Calculated properties

We ran SevenNet-0 (machine-learned potential) on simple cubic Bi [Pm-3m] and found that its average volume per atom is 35.3 A^3/atom. In experiments on Bi (R-3m), the volume is 35.39 Å³/atom (diffraction).
We ran PBEsol on NiPdPt₂Si₄ [Pm] (biaxial ε_∥ = +1.5%, (001) plane) and found that its calculated E_g is 0.00 eV.
When VNbTaN₃ [P-6] is calculated with PBE, the calculated E_g is 0.00 eV.
When GeBiSbTe4 [I-4m2] is calculated with PET-OMat-S (machine-learned potential) (remark: without LO-TO splitting), the maximum zone-center phonon frequency (no LO-TO splitting) is 121 1/cm.
When Co₂CuO₄ [R3m] is calculated with MACE-MPA-0 (machine-learned potential), the average volume per atom is 10.0 A^3/atom.
We ran vdW-DF2 on MnCdTe₂ [Cm] and found that its average volume per atom is 36.5 A^3/atom.
We ran PBE on Co₂VTi [Pmm2] and found that its average volume per atom is 12.4 A^3/atom.
We ran MACE-MPA-0 (machine-learned potential) on ordered SnSe₁.₅Te₀.₅ [Pmn2₁] (remark: doubtful: it includes the strain energy of another functional's geometry) and found that its formation energy is -0.14 eV atom⁻¹.
We ran r2SCAN on ZrMoSi4 [P2] and found that its density of states within about 0.4 eV of the Fermi energy is 0.264 states/eV per atom.
When NbLuO₄ [P-4m2] is calculated with PET-MAD-S 1.6 (machine-learned potential), the average volume per atom is 11.0 A^3/atom.
We ran PBE on Y3Fe4Zn4 [I-43m] and found that its maximum local spin moment is 1.930 μ_B.
We ran PBE+D3(BJ) on ordered AlSe₀.₇₅S₀.₂₅ [P3m1] (remark: without LO-TO splitting) and found that its maximum zone-center phonon frequency (no LO-TO splitting) is 470 1/cm.
We ran MACE-MPA-0 (machine-learned potential) on Pb₅C₄Ge [R3m] (remark: doubtful: it includes the strain energy of another functional's geometry) and found that its formation energy is 1.24 eV atom⁻¹.
When Ca3AsI3 [Pm-3m] is calculated with PET-MAD-S 1.6 (machine-learned potential), the G_VRH is 20.40 GPa, the Young's modulus (Voigt–Reuss–Hill average) is 50.33 GPa, the C11 is 74.03 GPa, the C12 is 10.21 GPa, the C44 is 15.00 GPa and the VRH Poisson's ratio is 0.234.
When ordered Sn₀.₁₂₅Ge₀.₆₂₅Si₀.₂₅ [Cm] is calculated with PBE, the lattice constant a is 8.200 angstrom, the lattice parameter b is 8.193 angstrom, the c lattice constant is 7.072 angstrom, the density ρ is 4.609 g/cm3, the avg. NN distance r_NN is 2.442 angstrom and the angle β between the conventional lattice vectors a and c is 125.3 °.
When Ta₂O₅ [Cmmm] (under uniaxial strain of +3% in the [001] direction) is calculated with PBE, the longest Ta–neighbour distance in the first coordination sphere is 2.219 angstrom and the mean transverse normal strain is -0.184 %.